Crystal & Symmetry & Case & Method & Remark & Net magnetic moment [μB per atom] & measured \\
\hline
RuCo$_{5}$ & No. 189 & - & PBEsol+SOC & - & 1.22 & - \\
beta-oxygen (O) & - & at 0.5 GPa & rev-vdW-DF2 & - & 1.00 & - \\
U$_{3}$Fe$_{2}$NiAl$_{3}$ & No. 189 & - & vdW-DF-cx+SOC & - & 0.29 & - \\
CrAl & No. 227 & -1.5% biaxial strain in the (110) plane & PBEsol+SOC & - & 0.00 & - \\
TbPtBi & No. 216 & - & DFT (r2SCAN) & - & 2.00 & - \\
Y$_{3}$MnFeSb$_{3}$O$_{14}$ & No. 166 & - & DFT (PBEsol) & - & 0.41 & - \\
Ag$_{2}$CoSnS$_{4}$ & No. 82 & - & AK13 & - & 0.00 & - \\
Rh$_{4}$NiMn$_{5}$ & No. 156 & - & hybrid DFT (HSE06) & - & 2.28 & - \\
gamma-nickel orthosilicate & - & at 10 GPa & hybrid DFT (HSE06) & - & 0.57 & - \\
VPt$_{3}$ & No. 221 & - & DFT (r2SCAN) & doubtful & 0.33 & saturation moment per atom 0.025 μB (4.2 K, high-field magnetization to 150 kOe) \\
MoFe2B4 & Immm & - & DFT-LDA & - & 0.17 & - \\
Mo$_{15}$Co & No. 221 & - & DFT-LDA & - & 0.09 & - \\
gamma′-Ni3Al & Pm-3m & -2% biaxial strain in the (001) plane & DFT (r2SCAN) & - & 0.22 & unstrained Ni3Al (L12, Pm-3m): saturation moment per atom 0.0575 μB \\
MnAu$_{6}$Li & No. 12 & on the lattice of MnAu6Zn & WC & - & 0.55 & - \\
Hf$_{2}$FeIn & No. 123 & - & WC & - & 0.16 & - \\
Ta$_{2}$FeCo$_{2}$ & No. 71 & - & DFT (r2SCAN) & - & 0.59 & - \\
Fe$_{2}$CoPt$_{2}$Ni$_{3}$ & No. 47 & at 4 GPa & revTPSS & - & 1.33 & - \\
copper iron sulfide (CuFeS$_{2}$) & No. 115 & on the lattice of CuAlS2 & hybrid DFT (HSE06) & - & 1.25 & - \\
molybdenum pentafluoride (MoF$_{5}$) & No. 12 & - & EV93 & - & 0.17 & - \\
MnCu$_{3}$Zn$_{4}$ & No. 123 & -0.75% biaxial strain in the (100) plane & MS1 & - & 0.34 & - \\
MnPd$_{8}$ & No. 139 & -1.5% biaxial strain in the (110) plane & DFT (PBEsol) & - & 0.57 & - \\
vanadium disulfide (VS$_{2}$) & No. 164 & on the lattice of SeS2 & r²SCAN+rVV10 & - & 0.34 & - \\
Ti2WPt3 & P3m1 & at 3 GPa & DFT (r2SCAN) & - & 0.27 & - \\
TiTa$_{2}$VS$_{8}$ & No. 10 & on the lattice of HfTa2VS8 & HSE06+D3(BJ) & - & 0.15 & - \\